Simulation summary

* LuAlNb₂O₈ (Cm, #8): DFT-PBEsol cell volume per atom 13 Å³/atom
* LaCo₂B₂ (I4/mmm, #139): DFT-HSE06 cell volume per atom 13 Å³/atom
* Ba₂Te₂SeS (P1, #1): DFT-HSE06 cell volume per atom 37 Å³/atom
* HfGeO₄ (C2/m, #12): SevenNet-0 (machine-learned potential) cell volume per atom 13 Å³/atom; vs experiment: HfGeO4 (I41/a): volume 10.34 Å³/atom (diffraction)
* BaCdCu₂Zn (I4̄m2, #119): r2SCAN+SOC cell volume per atom 22 Å³/atom
* TiTaMoAl (F-43m): DFT-HSE06 cell volume per atom 16 Å³/atom
* Nb2Ni (Fmmm): DFT-HSE06 cell volume per atom 15 Å³/atom
* Ag₂Zn₂AlGaTe₆ (P1, #1): DFT (LDA) cell volume per atom 29 Å³/atom
* NiAlGe (F4̄3m, #216), +1.6% uniaxial strain along [110]: DFT-r2SCAN cell volume per atom 15 Å³/atom
* Ba3MgO (Pm-3m): DFT-r2SCAN cell volume per atom 35 Å³/atom
* r-BN (R3m, #160), -3% uniaxial strain along [11-20]: GFN1-xTB (tight binding) cell volume per atom 9 Å³/atom; vs experiment: unstrained BN (F-43m): volume 5.91 Å³/atom (diffraction)
* MgAlGaSnAs₄ (I4̄, #82): PBEsol+D3(BJ) cell volume per atom 24 Å³/atom
* ordered Cd₀.₈Mg₀.₂Se (I4̄m2, #119): PET-OMAD-S (machine-learned potential) cell volume per atom 28 Å³/atom
* PbFeO₃ (Pm3̄m, #221): MS-B86bl cell volume per atom 12 Å³/atom
* Nb₃Ru (Pm3̄n, #223): WC cell volume per atom 17 Å³/atom
* HfGe2 (Fddd): DFT-HSE06 cell volume per atom 18 Å³/atom; vs experiment: HfGe2 (Cmcm): volume 18.03 Å³/atom (diffraction)